Computed values

C27H22N2O (space group P-1), at 2 GPa; TASK; hole mass (harmonic mean over directions) 2.158 m_e
Ti3VCo4 (space group P4/mmm, no. 123); MACE-MPA-0 (machine-learned potential); volume 13 Å³ per atom
MoPO5 (space group C2/c, no. 15), under an applied pressure of 4 GPa; N12; magnetic moment 0.1 μB per atom
BeHg3S4 (space group P-43m, no. 215); DFT (LDA); hole mass (harmonic mean over directions) 0.847 m_e
Ta5WCr4 (space group P4/mmm); AM05 (remark: doubtful: it includes the strain energy of another functional's geometry); formation energy 0.0 eV per atom
Ag7Cu (space group Fmmm); DFT-PBEsol; elastic Debye temperature 233.6 K
Rb2Sn2O3 (space group R-3m), +1.2% shear strain between [1-100] and [0001]; optB88-vdW; energy relative to the unstrained cell 0.211 meV/atom; shear stress 0.154 GPa
WV3S4Te4 (space group P-6m2, no. 187); v2-sregTM; magnetic moment 0.2 μB per atom
InAl3P3N (space group Pmm2, no. 25); DFT (r2SCAN); density 3.415 g/cm³; mean distance to the nearest neighbour 2.244 Å; lattice constant a 3.764 Å; lattice constant b 3.766 Å; lattice constant c 10.38 Å; mean distance from the N site to its 4 nearest neighbours 2.045 Å
Ta2MoWSi2C6 (space group Cm, no. 8), biaxial ε∥ = -1.2%, (001) plane; r2SCAN+D3(BJ)-ATM; density of states within about 0.4 eV of the Fermi level 0.373 states/eV per atom; energy relative to the unstrained cell 4.238 meV/atom; mean in-plane stress, positive in tension -4.640 GPa
Y3PSb2 (space group P-3m1, no. 164); rev-vdW-DF2; calculated band gap 0.0 eV
SiO2 (space group C2/m, no. 12); DFT (r2SCAN); volume 8 Å³ per atom; vs experiment: SiO2 (P3221): volume 12.55 Å³/atom (diffraction)